Calculated properties

TiZr3N2 (space group No. 38) | WC | density of states N(E) averaged over approximately E_F ± 0.4 eV 0.536 states/eV per atom
TiLa2N2S2 (space group No. 187) | DFT (PBEsol) (remark: doubtful: it includes the strain energy of another functional's geometry) | ΔE_f -1.43 eV per atom
zinc blende MgO | DFT-LDA | calculated min. direct gap 3.507 eV; vs experimental value: MgO (magnesia, Fm-3m): band gap 7.8 eV
RuHfPb2O6 (space group No. 12) | DFT (PBEsol) | ΔE_f -1.86 eV per atom
Li2O (space group Fm-3m), +3.6% biaxial strain in the (110) plane | PET-MAD-S 1.6 (machine-learned potential) | lowest Γ-point phonon frequency excluding acoustic modes (imaginary reported as negative) 363.5 cm^-1
W3MoS2Se6, isolated sheet, ε_biax = +1% in plane | HSE06@PBE | calculated min. direct gap 2.019 eV
Bi2S3, isolated sheet, using the Bi2Se3 cell parameters | PET-OMat-S (machine-learned potential) (remark: without LO-TO splitting) | maximum zone-center phonon frequency (no LO-TO splitting) 234 cm^-1
ZnGeO3 (space group No. 161), using the ZnSnO3 cell parameters | DFT (PBEsol) | calculated energy band gap 0.29 eV
NbTi2N3 (space group No. 71), [100] axis strained uniaxially by -0.75% | DFT (PBE) | density of states N(E) averaged over approximately E_F ± 0.2 eV 0.442 states/eV per atom | E_strained − E_unstrained 0.688 meV/atom | axial stress under uniaxial loading (tensile positive) -2.793 GPa
Ca3SO6 (space group No. 11) | DFT-LDA | hole effective mass m_h* harmonically averaged over directions 1.144 m_0
K4ClBr3 (space group No. 65) | DFT (PBE) (remark: doubtful) | hole effective mass m_h* harmonically averaged over directions 1.221 m_0
ZrSiO4 (space group No. 216), biaxially strained by -1.5% in the (110) plane | rigid-ion Morse (force field) (remark: without LO-TO splitting) | maximum zone-center phonon frequency (no LO-TO splitting) 1093 cm^-1; vs experimental value: unstrained ZrSiO4 (zircon, tetragonal, I41/amd): highest zone-centre phonon 1008 cm⁻¹ (Raman spectroscopy)